Task: estimate the DFT-LDA result for alpha-quartz GeO2 (P3121) (remark: doubtful: it includes the strain energy of another functional's geometry).
Answer: energy of formation -1.9 eV per atom
As measured, it has a formation enthalpy of -540.1 kJ/mol (quartz form, 298 K).

Q: What does GGA-PBE give for orthorhombic AlCdInO₄ (Imma, no. 74) (-1.2% biaxial strain in the (001) plane)?
A: The lattice constant a is 6.022 Å, the lattice constant b is 6.356 Å, the lattice constant c is 9.105 Å, the density is 6.064 g/cm³, the mean distance to the nearest neighbour is 2.024 Å and the shortest distance from O to its first shell of neighbours is 1.948 Å.

Task: estimate the r²SCAN result for an atomically thin sheet of Cl₂YZr (+2.4% biaxial strain in its plane) (remark: doubtful).
Answer: work function 4.9 eV

Task: estimate the GFN1-xTB (tight binding) result for tetragonal Ge₂SiSn (I-42d, no. 122) (+3% biaxial strain in the (001) plane).
Answer: volume 26 Å³ per atom

Q: What does GGA-PBE give for Nb4VC2N3 (Cm) (-3% biaxial strain in the (001) plane)?
A: The density of states within about 0.2 eV of the Fermi level is 0.456 states/eV per atom.

Q: What does GGA-PBE give for hexagonal molybdenum phosphide (at 10 GPa)?
A: The lowest optical phonon at the zone centre (negative if imaginary) is 421.4 cm⁻¹.

Task: estimate the MS2 result for cubic lead zirconate.
Answer: mean electron mass 0.26 electron masses

Task: estimate the GW (G₀W₀@LDA) result for cubic zirconia (at 10 GPa).
Answer: theoretical band gap 5.1 eV
As measured, ZrO2 (cubic fluorite, Fm-3m) at ambient pressure has a band gap of 5.8 eV (indirect).

Q: What does GGA-PBEsol give for tetragonal AlCNZr (P4/mmm, no. 123) (+1.5% biaxial strain in the (001) plane) (remark: without LO-TO splitting)?
A: The top optical phonon is 623 cm⁻¹.

Task: estimate the AM05 result for hexagonal Al₅Nb (P6₃22, no. 182) (remark: doubtful).
Answer: density of states within about 0.4 eV of the Fermi level 0.497 states/eV per atom

Q: What does r²SCAN give for monoclinic Ca₂Fe₆Mg₂O₁₃ (Pm, no. 6)?
A: The theoretical gap between filled and empty bands at the mesh's k-points, which can be wider than the band gap (0 if under 0.1 eV) is 0.00 eV.

Task: estimate the PET-MAD-S 1.6 (machine-learned potential) result for rhombohedral As₃Ga₄InP₂ (R3m, no. 160).
Answer: volume 23 Å³ per atom

Task: estimate the PW91 result for trigonal Cd₆S₅Se (P3m1, no. 156).
Answer: mean electron mass 0.11 electron masses

Task: estimate the GGA-PBE result for LiNbF3 (P63/mmc).
Answer: elastic constant C33 107.0 GPa and elastic constant C44 1.29 GPa

Q: What does GGA-PBE give for NaCl-type tin selenide?
A: The shear modulus (Hill average) is 29.45 GPa, the Young's modulus (Hill average) is 73.54 GPa, the elastic constant C11 is 123.5 GPa, the elastic constant C12 is 11.31 GPa, the elastic constant C44 is 18.55 GPa and the Poisson's ratio (Hill average) is 0.248.
As measured, SnSe (α, Pnma) has a shear modulus of 16 GPa, a Young's modulus of 39 GPa and a Poisson's ratio of 0.22.

Task: estimate the GGA-PBEsol result for matlockite (ClFPb) (P4/nmm, no. 129) (remark: without LO-TO splitting).
Answer: top optical phonon 287 cm⁻¹

Q: What does revTPSS give for Li2TaAsO6 (R-3)?
A: The theoretical smallest direct gap is 3.329 eV.

Q: What does GGA-PBEsol give for a sheet of SnSiTe?
A: The density of states within about 0.2 eV of the Fermi level is 0.419 states/eV per atom.

Task: estimate the GGA-PBEsol result for hexagonal lanthanum oxide (remark: doubtful).
Answer: hole mass (harmonic mean over directions) 1.638 m_e

Task: estimate the revPBE result for tetragonal AlAs₃Ga₂ (I-4m2, no. 119).
Answer: volume 25 Å³ per atom

Task: estimate the GGA-PBE result for trigonal Cd₅Mg₃ (P3m1, no. 156) (-1.5% uniaxial strain along [1-100]).
Answer: density of states within about 0.2 eV of the Fermi level 0.341 states/eV per atom

Q: What does optB88-vdW give for B2 ruthenium aluminide (Pm-3m, no. 221)?
A: The bulk modulus is 199 GPa.
Measurements on it find a bulk modulus of 208 GPa (polycrystal, experimental column of Table 8).

Task: estimate the optB88-vdW result for orthorhombic TiW₇ (Cmmm, no. 65).
Answer: density of states within about 0.2 eV of the Fermi level 0.586 states/eV per atom

Task: estimate the MACE-MPA-0 (machine-learned potential) result for orthorhombic AsIn₃P₂ (Imm2, no. 44).
Answer: shear modulus (Hill average) 26.15 GPa, Young's modulus (Hill average) 69.02 GPa, Poisson's ratio (Hill average) 0.320, Vickers hardness (empirical estimate) 3.948 GPa, longitudinal speed of sound in a polycrystal 4.521 km/s and transverse speed of sound in a polycrystal 2.326 km/s

Task: estimate the MS2 result for cubic GeRu (Pm-3m, no. 221) (-2.4% uniaxial strain along [001]).
Answer: theoretical band gap 0.0 eV
In the lab, unstrained GeRu (B20 cubic, P213) shows a band gap of 0.15 eV (ceramic, electrical resistivity).

Q: What does rigid-ion Morse (force field) give for monoclinic Mg₂O₁₀Sn₃Ti (Cm, no. 8) (+1.5% biaxial strain in the (001) plane)?
A: The volume is 13 Å³ per atom.

Q: What does vdW-DF-cx give for Sr2ZrSnO6 (I4/m) (+2.25% biaxial strain in the (001) plane)?
A: The theoretical band gap is 3.8 eV.

Task: estimate the MACE-MPA-0+D3(BJ) (machine-learned potential) result for cubic sodium thioantimonate.
Answer: shear modulus (Hill average) 8.93 GPa, Young's modulus (Hill average) 24.31 GPa, elastic constant C11 50.70 GPa, elastic constant C12 18.49 GPa, elastic constant C44 5.88 GPa and Poisson's ratio (Hill average) 0.361

Task: estimate the GGA-PBE result for trigonal HfN₃NbZr (P3m1, no. 156) (+1% biaxial strain in the (0001) plane).
Answer: lattice constant a 3.237 Å, lattice constant c 7.735 Å, density 9.576 g/cm³, mean distance to the nearest neighbour 2.249 Å, shortest distance from N to its first shell of neighbours 2.238 Å and longest distance from N to its first shell of neighbours 2.330 Å

Q: What does PBE+D3(BJ) give for In4Te5O (Cm) (remark: doubtful: it includes the strain energy of another functional's geometry)?
A: The energy of formation is -0.4 eV per atom.

Task: estimate the GGA-PBEsol result for hexagonal K₅NaSe₃ (P-62m, no. 189) (remark: doubtful).
Answer: hole mass (harmonic mean over directions) 0.642 m_e

Task: estimate the CHGNet 0.3.0 (machine-learned potential) result for tetragonal PZT 50/50 (P4mm, no. 99) (-2.4% biaxial strain in the (100) plane).
Answer: energy relative to the unstrained cell 7.101 meV/atom and mean in-plane stress, positive in tension -3.171 GPa